DFT results

1. ordered Ge₀.₅Sn₀.₅Te₀.₂₅S₀.₂₅Se₀.₅ in Cm: SevenNet-l3i5 (machine-learned potential) (remark: doubtful: it includes the strain energy of another functional's geometry) ΔEf -0.26 eV per atom
2. ordered As₂Te₁.₅S₁.₅ in Cm, (001) biaxial strain, ε = +2.4%: HSE06+D3 (remark: doubtful) effective mass of electrons 0.28 mₑ
3. ordered In₀.₅Al₀.₅BP₂ in P3m1, (0001) biaxial strain, ε = -1.5%: r2SCAN theoretical energy band gap 0.00 eV
4. Zr₃V₂C₃N₂ in I4/mmm: r2SCAN ΔEf -1.12 eV per atom
5. Cs₂LiInCl₆ in Fm3̄m, constrained to the Cs₂LiFeCl₆ lattice: optPBE-vdW effective mass of electrons 0.52 mₑ
6. PbSnS2 in Amm2, -1% biaxial strain in the (001) plane: rVV10 atomic volume 25.7 Å³ per atom
7. wurtzite-stannite MgCu₂SiS₄, (100) biaxial strain, ε = +0.75%: PBEsol atomic volume 18.4 Å³ per atom [observed: unstrained MgCu2SiS4 (Pmn21): volume 18.83 Å³/atom (293 K, diffraction)]
8. Nb₃Zn₂ in I4/mmm, constrained to the Nb₃Au₂ lattice: SOGGA mean density of states in a window of roughly ±0.2 eV centred on EF 0.813 states/eV per atom
9. InBi₂Te₄ in R3̄m, ordered, space group R3̄m, 20% unlike pairs: rev-vdW-DF2 mean density of states in a window of roughly ±0.4 eV centred on EF 0.329 states/eV per atom, energy difference ΔE with respect to the R3̄m arrangement having 40% dissimilar-atom pairs 23.38 meV/atom
10. C₁₂H₁₄Cl₂N₂O₈ in P1̄: HSE06+D3(BJ) (remark: doubtful: it includes the strain energy of another functional's geometry) ΔEf -0.11 eV per atom
11. Cu₂HfTe₃ in P2₁/m: r2SCAN (remark: doubtful: the gap is so narrow that the bands may be crossed or inverted) theoretical min. direct gap 0.171 eV
12. beta-TaNO in P21/c, at 20 GPa: HSE06 (remark: doubtful) directional harmonic mean hole mass ⟨1/mh*⟩⁻¹ 1.336 mₑ
13. PdTa₂Te₅Se in Cm: optB88-vdW mean density of states in a window of roughly ±0.2 eV centred on EF 0.219 states/eV per atom
14. HfVNi₄Si₄ in Cmmm: vdW-DF3-opt2 mean density of states in a window of roughly ±0.2 eV centred on EF 0.691 states/eV per atom
15. ScFeSb in P6₃mc: SevenNet-0 (machine-learned potential) (remark: doubtful: it relaxed to a cell whose proportions differ from the given one's by over 8%) G_VRH 31.30 GPa, isotropic Young's modulus in the Voigt–Reuss–Hill (VRH) scheme 83.66 GPa, c11 133.0 GPa, c12 84.20 GPa, c13 56.54 GPa, c33 115.5 GPa
16. Mg3VNi4 in R-3m, -0.8% uniaxial strain along [11-20]: SevenNet-l3i5 (machine-learned potential) atomic volume 13.6 Å³ per atom
17. UFeGa in P6̄2m, uniaxial strain ε = +2.4% along [0001]: AM05 mean density of states in a window of roughly ±0.2 eV centred on EF 1.721 states/eV per atom, DOS spin polarization near EF 23.79 %, maximum site-projected spin moment 0.654 μB
18. Ge₃STe₂ in Cm: r2SCAN+rVV10 (remark: doubtful) directional harmonic mean hole mass ⟨1/mh*⟩⁻¹ 0.213 mₑ
19. Rb₂CuVCl₆ in P3̄m1: HSE06 total magnetic moment per atom 0.20 Bohr magnetons per atom
20. WAlO₄ in Immm: r2SCAN ΔEf -2.59 eV per atom
21. Mn₃FePd₄ in P2/m, (001) biaxial strain, ε = -1%: PBEsol total magnetic moment per atom 2.02 Bohr magnetons per atom
22. VIr2 in Cmcm: HSE06 theoretical energy band gap 0.00 eV
23. Cs2LiYI6 in Fm-3m, +2% uniaxial strain along [110], other dimensions held: TASK (remark: doubtful) directional harmonic mean hole mass ⟨1/mh*⟩⁻¹ 1.085 mₑ
24. CrB-type niobium monoboride, (010) biaxial strain, ε = +3%: AM05 R(589 nm) 51.81 %, index of refraction at 589 nm 3.194, Im(ñ) at 589 nm 2.987, index of refraction at 193 nm 1.804, Im(ñ) at 193 nm 2.367
25. HgZnSe2 in Cm, -1.5% uniaxial strain along [11-20]: PBEsol (remark: doubtful: it relaxed to a cell whose proportions differ from the given one's by over 8%) energy difference ΔE with respect to the unstrained lattice 0.931 meV/atom, uniaxial stress (+ tensile, − compressive) -0.761 GPa
26. ordered Cd₀.₂₅Hg₀.₇₅S in R3m, uniaxial strain ε = -1.2% along [112̄0]: r2SCAN lattice constant a 4.199 angstrom, c 41.10 angstrom, ρ 6.749 g/cm^3, average nearest-neighbor distance ⟨dNN⟩ 2.559 angstrom, d_min(S–first shell) 2.549 angstrom, longest S–neighbour distance in the first coordination sphere 2.571 angstrom
27. dichromium triselenide (Cr₂Se₃) in P3̄1c: r2SCAN ΔEf -0.83 eV per atom [observed: Cr2Se3 (γ): formation enthalpy -246.7 kJ/mol (298 K)]
28. Ti₂Ni₃Cu₃ in R32: r2SCAN mean density of states in a window of roughly ±0.2 eV centred on EF 0.480 states/eV per atom
29. Ge5STe4 in C2/m: PET-MAD-S 1.6 (machine-learned potential) min. optical phonon freq. at Γ (imag. as negative) -126.7 1/cm
30. Cd6Se5S in P-62m: r2SCAN atomic volume 22.9 Å³ per atom
31. cadmium(II) sulfide (CdS) in P3m1: WC effective mass of electrons 0.12 mₑ [observed: CdS (P63mc): electron mass 0.21 m_e (average weighted mass)]
32. MgPbSe₂ in I4̄2d: r2SCAN effective mass of electrons 0.47 mₑ